Computed values

| crystal | symmetry | case | functional | remark | result | experiment |
|---|---|---|---|---|---|---|
| Ti2S2SeTe | P3m1 | - | rVV10 | - | energy of formation -1.1 eV per atom | - |
| ZrTi2B2 | I4/mmm, No. 139 | - | SevenNet-0 (machine-learned potential) | - | shear modulus (Hill average) 68.30 GPa; Young's modulus (Hill average) 175.0 GPa; elastic constant C11 174.8 GPa; elastic constant C12 105.2 GPa; elastic constant C13 89.56 GPa; elastic constant C33 308.5 GPa | - |
| ordered In0.5Al0.5N | I-42d, No. 122 | under uniaxial strain of -1.5% in the [001] direction | AM05 | - | volume 13 Å³ per atom | - |
| NaAuHPS4 | P1, No. 1 | - | optPBE-vdW | doubtful: the cell and its end members may not have kept one structure | energy of mixing from Au2HPS4 and Na2HPS4 in the P1 structure -5.674 meV/atom | - |
| SnPt3S8 | C2/m, No. 12 | lattice parameters set to SnPt3Se8 values | r2SCAN+D3(BJ) | without LO-TO splitting | top optical phonon 326 cm⁻¹ | - |
| Ti4AlBi | C2/m, No. 12 | - | revTPSS | - | calculated band gap 0.0 eV | - |
| Sr2PdZn | R3m, No. 160 | - | PET-OMat-S (machine-learned potential) | without LO-TO splitting | top optical phonon 182 cm⁻¹ | - |
| ScGa2AlN4 | Cmmm, No. 65 | - | evGW0@r2SCAN | - | calculated smallest direct gap 1.637 eV | - |
| Ti5Pd | P4/mmm | - | PET-OMAD-S (machine-learned potential) | doubtful: it relaxed to a cell whose proportions differ from the given one's by over 8% | bulk modulus 113 GPa | - |
| CaCl2 | P-3m1, No. 164 | - | rev-vdW-DF2 | - | volume 28 Å³ per atom | CaCl2 (Pnnm): volume 28.09 Å³/atom (diffraction) |
| Li4OBr2 | I4/mmm, No. 139 | - | r2SCAN+D3(BJ)-ATM | - | energy of formation -1.9 eV per atom | - |
| BaZnPH | P3m1 | - | DFT (r2SCAN) | - | energy of formation -0.8 eV per atom | - |
| Al2GeSe | I-42d | - | DFT (LDA) | - | volume 23 Å³ per atom | - |
| AlVCl6 | R-3 | - | SCAN | - | largest spin moment on one atom 1.886 μB | - |
| rock-salt SrO | Fm-3m, No. 225 | under uniaxial strain of +0.5% in the [110] direction | DFT-PBEsol | - | lowest optical phonon at the zone centre (negative if imaginary) 200.3 cm⁻¹ | - |
| TiSn3S6Te2 | P3m1, No. 156 | under uniaxial strain of -3% in the [11-20] direction | r2SCAN+D3(BJ) | - | lowest optical phonon at the zone centre (negative if imaginary) 15.10 cm⁻¹ | - |
| NaHgSbTe4 | I-4, No. 82 | - | HSE12s | doubtful | mean electron mass 1.80 electron masses | - |
| TlSbTe2 | R3m, No. 160 | - | DFT-PBEsol | - | lowest optical phonon at the zone centre (negative if imaginary) 47.85 cm⁻¹ | - |
| VNb4 | C2/m | - | DFT (r2SCAN) | - | density of states within about 0.2 eV of the Fermi level 1.485 states/eV per atom | - |
| MgZrZn | P4/nmm, No. 129 | - | DFT-PBEsol | - | density of states within about 0.2 eV of the Fermi level 0.560 states/eV per atom | - |
| ZnSe | R3m | +2% biaxial strain in the (0001) plane | Stillinger-Weber (force field) | - | energy relative to the unstrained cell 6.606 meV/atom; mean in-plane stress, positive in tension 2.385 GPa | - |
| L12 TiPd3 | Pm-3m | - | DFT (r2SCAN) | - | calculated band gap 0.0 eV | - |
| Na3YO3 | Pm-3m, No. 221 | - | DFT-PBEsol | - | elastic constant C44 49.09 GPa; Poisson's ratio (Hill average) 0.236; longitudinal speed of sound in a polycrystal 6.980 km/s; transverse speed of sound in a polycrystal 4.104 km/s; elastic Debye temperature 558.6 K | - |
| D019 Ti3Sn | P6_3/mmc, No. 194 | - | PET-OMat-S (machine-learned potential) | - | lowest optical phonon at the zone centre (negative if imaginary) 78.39 cm⁻¹ | - |
| KTaO3 | Pm-3m | - | HSE06+BSE | - | refractive index at 589 nm with excitons 2.385 | refractive index 2.24 (cubic perovskite, at 633 nm, 298 K) |
| SrTlB2O6 | R-3, No. 148 | - | DFT (LDA) | - | volume 13 Å³ per atom | - |
| BiTeO | I4/mmm, No. 139 | - | hybrid DFT (HSE06) | doubtful | calculated band gap 0.4 eV | - |
| MoP2 | Cmc2_1, No. 36 | under uniaxial strain of -1.5% in the [100] direction | DFT (r2SCAN) | without LO-TO splitting | top optical phonon 534 cm⁻¹ | - |
| Hg3S2Te | P3m1 | - | rSCAN | doubtful: it includes the strain energy of another functional's geometry | energy of formation -0.2 eV per atom | - |
| PrFe2 | Fd-3m, No. 227 | - | DFT (LDA) | doubtful | density of states within about 0.2 eV of the Fermi level 2.602 states/eV per atom; spin polarisation near the Fermi level -69.79 %; largest spin moment on one atom 1.839 μB | - |
| La2YScO6 | P-6m2, No. 187 | - | r2SCAN+D3(BJ)-ATM | - | calculated band gap 2.1 eV | - |
| NbVCu2Ge4 | P4mm, No. 99 | - | DFT (LDA) | - | density of states within about 0.2 eV of the Fermi level 0.317 states/eV per atom | - |